Simulation summary

Calculations on ordered Ba1.5Ca0.5LaN2 [Pm, monoclinic] with r2SCAN meta-GGA yield a D(E) averaged from about 0.2 eV below to about 0.2 eV above E_F of 0.315 states/eV per atom.
Calculations on BaAuZn2Si [I4mm, tetragonal] with DFT-LDA yield a D(E) averaged from about 0.2 eV below to about 0.2 eV above E_F of 0.374 states/eV per atom.
With DFT-LDA, we obtain for ordered Y2LiIn0.5Ga0.5 [R-3m, rhombohedral] (keeping the Y4Ag2InGa lattice) a D(E) averaged from about 0.2 eV below to about 0.2 eV above E_F of 0.811 states/eV per atom.
Calculations on CoNiW2P4 [P-3m1] (+3% shear strain between [0001] and [1-100]) with DFT-LDA yield a D(E) averaged from about 0.2 eV below to about 0.2 eV above E_F of 0.332 states/eV per atom.
With BEEF-vdW, we obtain for Fe2Pt2PdNi2 [C2/m] a D(E) averaged from about 0.2 eV below to about 0.2 eV above E_F of 0.847 states/eV per atom, a spin polarisation of the electronic states near the Fermi level of -60.65 % and a largest local magnetic moment (spin contribution) of 2.879 μB.
With DFT (PBEsol), we obtain for Ba2ZnAl [Imm2, orthorhombic] ((100) biaxial strain, ε_∥ = -2.25%, ε_⊥ = 0) (remark: doubtful: the k-mesh, or the interpolation on it, may be too coarse) a D(E) averaged from about 0.2 eV below to about 0.2 eV above E_F of 0.769 states/eV per atom, a mean Fermi velocity ⟨v_F⟩ of 3.635 10⁵ m/s and a strain energy per atom of 7.444 meV/atom.
In the lab, FeS (NiAs type, P63/mmc) shows a magnetic anisotropy constant of 0.01 MJ/m³. In the lab, FeS (hexagonal) shows an ordered moment of 4 μB (for Fe, neutron diffraction). With DFT (PBEsol), we obtain for FeS [P-6m2] (remark: not the ground state) a D(E) averaged from about 0.2 eV below to about 0.2 eV above E_F of 0.895 states/eV per atom, a mean Fermi velocity ⟨v_F⟩ of 3.239 10⁵ m/s, a spin polarisation of the electronic states near the Fermi level of -11.58 %, a largest local magnetic moment (spin contribution) of 2.169 μB, a magnetocrystalline anisotropy energy (positive for an easy axis) of 0.246 meV/atom and a magnetocrystalline anisotropy energy density (positive for an easy axis) of 3.091 MJ/m³.
In experiments on CoPt (P4/mmm), the ordered moment is 1.7 μB (for Co, on a powder). With r2SCAN meta-GGA, we obtain for L10 CoPt [P4/mmm] a D(E) averaged from about 0.2 eV below to about 0.2 eV above E_F of 0.759 states/eV per atom, a mean Fermi velocity ⟨v_F⟩ of 4.577 10⁵ m/s, a spin polarisation of the electronic states near the Fermi level of -64.96 % and a largest local magnetic moment (spin contribution) of 2.208 μB.
Calculations on NiIr7 [I4/mmm, tetragonal] (keeping the NiCu7 lattice) with LAK yield a D(E) averaged from about 0.2 eV below to about 0.2 eV above E_F of 0.826 states/eV per atom.
Calculations on In3Ba2SrAsSb2 [Amm2, orthorhombic] (keeping the Na3Ba2SrAsSb2 lattice) with SCAN yield a D(E) averaged from about 0.2 eV below to about 0.2 eV above E_F of 0.407 states/eV per atom.
In the lab, Fe3Pt (ordered fcc, Pm-3m) shows an ordered moment of 2.7 μB (for Fe). With HSE06 hybrid DFT, we obtain for Fe3Pt [P2/m, monoclinic] a D(E) averaged from about 0.2 eV below to about 0.2 eV above E_F of 0.321 states/eV per atom, a spin polarisation of the electronic states near the Fermi level of -31.98 % and a largest local magnetic moment (spin contribution) of 3.126 μB.
Calculations on CdSiSe [P3m1] (at 1 GPa) with MS2 yield a D(E) averaged from about 0.2 eV below to about 0.2 eV above E_F of 0.338 states/eV per atom and a mean Fermi velocity ⟨v_F⟩ of 8.051 10⁵ m/s.
With rVV10, we obtain for Au2ClF3 [C2, monoclinic] (strained +3.6% in shear between [001] and [010]) a D(E) averaged from about 0.2 eV below to about 0.2 eV above E_F of 0.384 states/eV per atom, a strain energy per atom of 0.067 meV/atom and a stress in shear of 0.103 GPa.
With HSE12s, we obtain for CaIr2Pb7 [I4/mmm] a D(E) averaged from about 0.2 eV below to about 0.2 eV above E_F of 0.425 states/eV per atom.
With DFT (PBEsol), we obtain for Ba2Li6In [P-3m1] (+3% uniaxial strain along [0001], other dimensions held) (remark: doubtful: the k-mesh, or the interpolation on it, may be too coarse) a D(E) averaged from about 0.2 eV below to about 0.2 eV above E_F of 0.577 states/eV per atom, a strain energy per atom of 1.319 meV/atom and an applied uniaxial stress (σ > 0 for tension) of 0.632 GPa.
Calculations on La2Rh4FeSb3 [P-4m2, tetragonal] (keeping the La2Rh4FeAs3 lattice) with HSE03 yield a D(E) averaged from about 0.2 eV below to about 0.2 eV above E_F of 0.401 states/eV per atom, a spin polarisation of the electronic states near the Fermi level of -33.14 % and a largest local magnetic moment (spin contribution) of 3.290 μB.